Calculated properties

RPBE run on Cu2S4SnTl2 [Ibam, orthorhombic], compare: mixture finished: band gap in RPBE = 0.38 eV; vs measured: band gap = 1.4 eV (powder)
RPBE run on Br6PoRb2 [Fm-3m, cubic], compare: elements finished: band gap in RPBE = 2.82 eV
RPBE run on GaNaO6Ti2 [Amm2, orthorhombic], compare: mixture finished: band gap in RPBE = 2.67 eV
RPBE run on Cu2Si2Y [I4/mmm, tetragonal], compare: elements finished: band gap in RPBE = 0.00 eV
RPBE run on Hf2Pd3 [P4/mmm, tetragonal], compare: mixture finished: band gap in RPBE = 0.00 eV
RPBE run on Y2Pt3Si [P-1], compare: mixture finished: band gap in RPBE = 0.00 eV
RPBE run on MgPd4Rh5Ti2 [Pmm2, orthorhombic], compare: mixture finished: band gap in RPBE = 0.00 eV
RPBE run on B6BaCo12 [R-3m, rhombohedral], compare: mixture finished: band gap in RPBE = 0.00 eV